| crystal | symmetry | system | functional | remark | net moment [μB per atom] | experiment |
|---|---|---|---|---|---|---|
| Ti₂Au₃ (100) surface | #129 | 6.7 Å film | PBEsol | - | 0.14 | - |
| manganese disulphide | #164 | sheet, 2 layers | HSE06 | - | 1.00 | - |
| Ir2O2F3 | - | (001) film, about 11 Å thick (on the ordered crystal's own axes), with Br for the outermost F | LDA | - | 0.06 | - |
| Hf₃VS₂Se₆ | #8 | sheet, 1 layer | LDA | - | 0.09 | - |
| SrCuNiF₆ (100) surface | #5 | 10.8 Å film | HLE16 | - | 0.33 | - |
| CoRe₂O₈ | #164 | sheet, 1 layer | HSE06 | - | 0.27 | - |
| CrPdAs (001) surface | #62 | 15.1 Å film | vdW-DF | - | 1.03 | - |
| Li2UN2 | P-3m1 | (11-20) surface, 6.9 Å film | mBEEF | - | 0.40 | - |
| Fe5Co3 | I4/mmm | (100) surface, 7.9 Å film | HISS | doubtful: the cells may be in different spin or electronic states, so their differences needn't come from the stated change | 2.62 | - |
| CsReCl₆ | - | (11-20) film, about 14 Å thick (on the ordered crystal's own axes), with Br for the outermost Cl | PBEsol | - | 0.25 | - |
| MnNi2S6 | C2/m | sheet, 1 layer | rVV10 | - | 0.33 | - |
| VMnFeGa | #216 | - | r²SCAN+rVV10 | doubtful | 1.09 | VMnFeGa (alloy, disordered L2_1-type Heusler, Fe/Mn mixed 50:50, Fm-3m): saturation moment per atom = 0.23 μB (5 K, isothermal magnetization) |
| CrAl₃ | - | (0001) film, about 9 Å thick | PBEsol+SOC | - | 0.44 | - |
| Zr₅Fe₄Co (101) surface | #123 | 9.2 Å film | HSE06 | - | 0.61 | - |
| TaCo₂Ni (100) surface | #119 | 9.0 Å film | LDA | - | 0.28 | - |
| ZrFe4Si2 | P42/mnm | (001) surface, 5.5 Å film | HSE06 | - | 1.63 | - |